Calculated properties

When BaBiO3 (R3) is calculated with r²SCAN, the static dielectric constant is 24.5. Experiment gives BaBiO3 (C2/m) a static permittivity of 30.4.
When MgCdO₂ (No. 166) is calculated with r²SCAN, the lattice parameter a is 3.140 Å, the lattice constant c is 15.75 Å, the D_calc is 6.248 g cm⁻³ and the average nearest-neighbour interatomic distance is 2.192 Å.
We ran GGA-PBEsol on Bi₁₂SnO₂₀ (No. 197) (-3.6% strain applied along the [111] axis) and found that its strain energy is 4.552 meV/atom and its σ_uniaxial (tensile > 0) is -2.468 GPa.
We ran HSE on Ga (No. 63) and found that its atomic volume is 18.6 A^3/atom. Experiment gives Ga (Cmcm) a volume of 18.68 Å³/atom (257 K, diffraction).
When Ba2LiAuAs2 (P-6m2) (+2% biaxial strain in the (10-10) plane) is calculated with HISS+SOC, the atomic volume is 27.8 A^3/atom.
When Cu₃AlNi₂ (No. 156) (using the Ru₃AlNi₂ cell parameters) is calculated with r²SCAN (remark: without LO-TO splitting), the highest optical phonon frequency at Γ is 313 1/cm.
When KCl is calculated with GGA-PBEsol, the K0 is 19 GPa. As measured, it has a bulk modulus of 18.1 GPa (295 K, Voigt-Reuss-Hill average of measured elastic constants).
When Cd₃Hg₂S₄Te (No. 160) is calculated with Stillinger-Weber (force field), the K0 is 59 GPa.
When CoCuIn₃ (No. 156) is calculated with r²SCAN, the lattice parameter a is 4.428 Å, the lattice constant c is 5.325 Å, the D_calc is 8.576 g cm⁻³, the average nearest-neighbour interatomic distance is 2.622 Å, the distance from copper to the closest atom in its first coordination shell is 2.635 Å and the maximum first-shell bond length around copper is 2.944 Å.
We ran r²SCAN on Nb5Cu (Cmmm) and found that its atomic volume is 17.0 A^3/atom.
When CuAu-I ordered InGaAs₂ is calculated with r²SCAN, the lattice parameter a is 4.155 Å, the lattice constant c is 5.918 Å, the D_calc is 5.436 g cm⁻³, the average nearest-neighbour interatomic distance is 2.518 Å, the distance from indium to the closest atom in its first coordination shell is 2.620 Å and the maximum first-shell bond length around indium is 2.620 Å.
When Ag₂InGa (No. 123) is calculated with SG4, the DOS near EF (about ±0.2 eV) is 0.334 states/eV per atom, the C11 is 107.5 GPa, the C12 is 72.04 GPa, the C13 is 72.67 GPa, the C33 is 105.9 GPa and the C44 is -2.20 GPa.